Calculated properties

GGA-PBEsol run on rutile GeO₂, pressurized to 2.5 GPa finished: calculated direct band gap = 1.688 eV; vs measured: GeO2 (rutile, P42/mnm) at ambient pressure: band gap = 4.68 eV
GW (G₀W₀@PBE) run on omeiite (OsAs₂) (space group Pnnm), (010) biaxial strain, ε = +0.5% finished: calculated direct band gap = 1.235 eV
GW (G₀W₀@PBEsol) run on wurtzite SiGe, uniaxial strain ε = +1.2% along [112̄0] finished: calculated direct band gap = 0.866 eV
r²SCAN+D3(BJ) run on Ga4SeS3, sheet, +1.6% uniaxial strain in its plane, at right angles to a shortest lattice vector finished: calculated direct band gap = 2.756 eV
B3PW91 run on InAlP₂ (space group P4̄m2), (001) biaxial strain, ε = +0.5% finished: calculated direct band gap = 2.773 eV; vs measured: Al0.5In0.5P (alloy, F-43m): smallest direct gap = 2.69 eV (film, 5 K)
DFT-LDA run on B₂CS (space group R3m), pressurized to 1.5 GPa finished: calculated direct band gap = 2.836 eV
HSE06 hybrid DFT run on Bi₂CdS₄ (space group I4̄2d), pressurized to 8 GPa finished: calculated direct band gap = 1.897 eV
revPBE run on tetragonal LaOF (space group P4/nmm), -3.6% uniaxial strain along [110] finished: calculated direct band gap = 4.643 eV
PBE0@PBE run on Cs2TaNbO6 (space group Fm-3m) finished: calculated direct band gap = 3.936 eV
PBE0@PBE run on SiZrO₄ (space group I4̄m2) finished: calculated direct band gap = 5.964 eV
HSE06@PBE run on InAl₃NAs₃ (space group Cm) finished: calculated direct band gap = 1.170 eV
HSE03 run on LaScGeI₂, ultrathin sheet, with the lattice vectors of LaYGeI₂ finished: calculated direct band gap = 1.065 eV
HSEsol run on 6H-GeC (space group P63mc), started as P63mc finished: calculated direct band gap = 4.286 eV
GW (G₀W₀@PBE) run on In₂PAs (space group P4̄m2) finished: calculated direct band gap = 0.603 eV
rSCAN run on Ag₃SI (space group R3) finished: calculated direct band gap = 1.386 eV; vs measured: Ag3SI (α, Im-3m): optical gap = 1.47 eV (298 K, quenched, photoacoustic spectroscopy)
HSE06@PBE run on Na2WO4 (space group Fd-3m) finished: calculated direct band gap = 6.486 eV
r²SCAN+D3(BJ) run on SnGeSSe₃ (space group P3m1), (0001) biaxial strain, ε = -2.4% finished: calculated direct band gap = 0.747 eV
HSE06@PBE run on MoTe₂, ultrathin sheet, uniaxial ΔL/L_0 = -0.8% along the in-plane direction orthogonal to a shortest lattice vector finished: calculated direct band gap = 1.781 eV
GW (G₀W₀@PBE) run on h-ScN (space group P63/mmc) finished: calculated direct band gap = 2.140 eV; vs measured: ScN (rock-salt, Fm-3m): smallest direct gap = 2.1 eV
r2SCAN meta-GGA run on MgTiO₃ (space group R3̄c), pressurized to 6 GPa finished: calculated direct band gap = 2.895 eV; vs measured: MgTiO3 (geikielite, R-3) at ambient pressure: band gap = 3.7 eV
HSE06@PBE run on Ba₃SrTa₂O₉ (space group P6₃/mmc) finished: calculated direct band gap = 5.679 eV
HSE06@PBE run on GeSi₅ (space group Pm) finished: calculated direct band gap = 1.216 eV
r2SCAN meta-GGA run on Hf₃ZrO₈ (space group P1), +1.5% equibiaxial strain in (001), other strain components zero finished: calculated direct band gap = 4.814 eV
HSE06@PBE run on cubic YOF (space group F-43m) finished: calculated direct band gap = 7.679 eV; vs measured: YOF (R-3m): band gap = 7.2 eV (powder)
HSE06@PBE run on Cs3SbAsBr9 (space group P3m1), on the lattice of Cs3SbAsI9 finished: calculated direct band gap = 3.009 eV
GGA-PBEsol run on ZrI₄ (space group C2/c), (001) biaxial strain, ε = -1.5% finished: calculated direct band gap = 1.577 eV
HSE06@PBE run on Cs₂AgGaCl₆ (space group P3̄m1) finished: calculated direct band gap = 3.836 eV
PBE0 run on ScInAlN₃ (space group Cm) finished: calculated direct band gap = 3.941 eV
GGA-PBE run on La₂Y₂N₃F₃ (space group Pm), uniaxial strain ε = +0.8% along [001] finished: calculated direct band gap = 2.407 eV
GGA-PBEsol run on La₂PbSnO₆ (space group R3̄), with the lattice vectors of La₂PbTiO₆ finished: calculated direct band gap = 2.491 eV
LDA+U run on SrCaSn₂O₆ (space group P4/mmm), with the lattice vectors of SrCaTi₂O₆ finished: calculated direct band gap = 3.777 eV
GGA-PBE run on Hg₂ZnTe₃ (space group C2), uniaxial strain ε = -0.5% along [100] finished: calculated direct band gap = 0.868 eV